First-principles data

Compound & Space group & Case & Functional & Remark & Net moment [μB/atom] & measured \\
\hline
Co$_{3}$Fe & P$\bar{3}$m1 & - & GGA-PBEsol & - & 1.80 & - \\
chromium thiophosphate & C2/m & (001) in-plane biaxial strain of -0.75% & r2SCAN meta-GGA & - & 0.50 & - \\
AlB2-type erbium disilicide & - & (0001) in-plane biaxial strain of -3% & GGA-PBEsol & doubtful & 0.76 & - \\
LaCuCr$_{3}$O$_{8}$ & P3m1 & - & PBE+U & - & 0.46 & - \\
tolbachite (copper(II) chloride) & - & shear strain of +4.5% between the [100] and [010] directions & r2SCAN meta-GGA & - & 0.00 & - \\
BiMn5Co2O12 & C2/m & - & r2SCAN meta-GGA & - & 1.20 & - \\
Fe$_{2}$Ni & P$\bar{3}$m1 & - & GGA-PBEsol & - & 1.88 & - \\
CuCoPtNi & Pmmm & - & GGA-PBEsol & - & 0.70 & - \\
potassium hexabromorhenate & Fm$\bar{3}$m & keeping the K$_{2}$ReCl$_{6}$ lattice & HSE06@PBE & - & 0.33 & - \\
Mn4Co3AgO12 & R-3 & - & r2SCAN meta-GGA & - & 1.00 & - \\
LiFePO4 & R-3 & +4.5% biaxial strain in the (0001) plane & LAK & not the ground state & 0.00 & unstrained LiFePO4 (orthorhombic olivine, Pnma): saturation moment per atom = 0.6286 μB (single crystal, in a saturating field, 5 K, pulsed-field magnetization) \\
LiCu3Mn2F12 & Cmmm & - & r2SCAN meta-GGA & - & 0.33 & - \\